DFT results

When Li2InPb (Fm-3m) is calculated with r2SCAN, the calculated band gap is 0.00 eV.

We ran PW91 on NaAs (P4/mmm) and found that its calculated band gap is 0.00 eV.

We ran r2SCAN on Cs2FBr (Fm-3m) and found that its calculated band gap is 5.53 eV.

We ran HSE06@PBE on t-Se ((0001) plane strained biaxially by +2%) and found that its calculated band gap is 1.21 eV. Experimentally, unstrained Se (hexagonal, P3121) has a band gap of 1.74 eV (300 K).

When Al5BN6 (R3) (ε_biax = +1% in the (0001) plane, all other strains zero) is calculated with PBE0@PBE, the calculated band gap is 6.21 eV.

When Nb2Mo2S5Se3 (P3m1) is calculated with GFN1-xTB (tight binding) (remark: doubtful: it relaxed to a cell whose proportions differ from the given one's by over 8%), the calculated band gap is 0.00 eV.

When ordered Ge0.75Si0.25 (P-6m2) is calculated with PBEsol (remark: doubtful: the gap is so narrow that the bands may be crossed or inverted), the calculated band gap is 0.11 eV.

When cubic Sr2NiWO6 is calculated with HSE06, the calculated band gap is 3.80 eV. Experiment gives Sr2NiWO6 (I4/m) a band gap of 3.3 eV (powder, UV-vis diffuse reflectance).

When alpha-CsPbI3 (Pm-3m) is calculated with B3PW91, the calculated band gap is 1.90 eV.

We ran GW (G₀W₀@PBE) on HfO2 (P42/nmc) (+2% biaxial strain in the (001) plane, other dimensions held) and found that its calculated band gap is 5.83 eV. In experiments on unstrained HfO2 (monoclinic, P21/c), the band gap is 5.7 eV.

When Co6GeSi5 (Pmm2) (-1.5% [001] uniaxial strain) is calculated with PBE, the calculated band gap is 0.00 eV.

When KSbS2 (C2/c) (sheared by +3.38% between the [001] and [010] axes) is calculated with SCAN, the calculated band gap is 1.75 eV. In the lab, unstrained KSbS2 (C2/c) shows a band gap of 1.67 eV (polycrystal, 300 K, database entry flagged as not calculated).

When ScNbO4 (Cmmm) is calculated with mBJ, the calculated band gap is 2.96 eV. In experiments on ScNbO4 (monoclinic wolframite-type, P2/c), the band gap is 4.8 eV (powder, UV-vis diffuse reflectance).

When ordered Zr0.5Hf0.5S2 (P-4m2) is calculated with HSE06@PBE, the calculated band gap is 1.83 eV.

When ZrPtS4 (C2/m) (+0.8% [001] uniaxial strain) is calculated with rVV10, the calculated band gap is 0.36 eV.

We ran PBEsol+U on Cu2CdSnO4 (P-31m) and found that its calculated band gap is 0.00 eV.

We ran HSE06@PBE on an isolated sheet of GeSb2SeTe3 (strained +1.5% along both in-plane axes) and found that its calculated band gap is 0.41 eV.

We ran PBE0@PBE on ordered SnS0.5Se1.5 (P-3m1) (ε_biax = +3% in the (0001) plane, all other strains zero) and found that its calculated band gap is 1.65 eV.

We ran HSE06@PBE on CaZn2CdO4 (Pm) and found that its calculated band gap is 2.40 eV.

We ran TPSS on BiRuO3 (R3c) (-1.2% uniaxial strain along [0001]) and found that its calculated band gap is 0.00 eV.

We ran PBE+D3(BJ) on SrHBr (P4/nmm) (at the lattice parameters of SrHI) and found that its calculated band gap is 3.86 eV.

We ran HSE06@PBE on Ga7Te10 (R32) and found that its calculated band gap is 1.60 eV.

When ordered Hf0.75Zr0.25O2 (Amm2) (+3% [001] uniaxial strain) is calculated with BLYP, the calculated band gap is 4.32 eV.

When ordered W0.5Mo0.5Se2 (P-6m2) is calculated with PBE, the calculated band gap is 0.88 eV. Experimentally, W0.5Mo0.5Se2 (monolayer, P63/mmc) has an optical gap of 1.57 eV (monolayer, 300 K, photoluminescence).